Calculated properties

[r2SCAN meta-GGA] TaNbO2N2 (C2/m): static dielectric constant κ = 40
[r²SCAN+rVV10] HfZrTc2 (Fm-3m), (111) surface: γ_surf = 3.0 J/m^2
[DFT (PBEsol)] Zr-Fe-Al compound Zr6FeAl2 (P-62m, #189): volume per atom = 20 Å³ per atom [measured: volume = 20.29 Å³/atom (diffraction)]
[HSE06 hybrid DFT] Ba8Ge7O21(SO3) (P1, #1): volume per atom = 17 Å³ per atom
[r²SCAN+rVV10] HoNbO4 (C2/c), (010) surface (remark: 4f levels left out): electron affinity χ from a semilocal functional = 3.68 eV, IE (semilocal DFT) = 7.79 eV
[r²SCAN+rVV10] AgCuIn2Te2Se2 (C2, #5): magnetic moment = 0.0 μB per atom
[r²SCAN+rVV10] ZnSnAs2 (P-4m2): crystallographic density D_x = 5.56 g/cc, energy above the lowest-energy combination of other phases = -95 meV per atom, cohesive energy = 3.06 eV atom⁻¹ [measured: ZnSnAs2 (chalcopyrite, I-42d): density = 5.53 g/cm³ (pycnometric)]
[HSE06 hybrid DFT] Gd(SH)S (R-3m, #166): computed smallest direct band-gap energy E_g,dir = 3.72 eV
[r2SCAN meta-GGA] GeSeS (I2_12_12_1, #24), (100) surface plane: IP = 6.1 eV
[DD-r²SCANH with spin-orbit coupling] Ca2SnO4 (Pbam): E_g^dir − E_g (DD-r2SCANH) = 0.12 eV
[r2SCAN meta-GGA] Y2FeSbO7 (Imma, #74): formation energy per atom = -2.7 eV atom⁻¹
[r2SCAN meta-GGA] BiIrS (P213): formation energy per atom = -0.3 eV atom⁻¹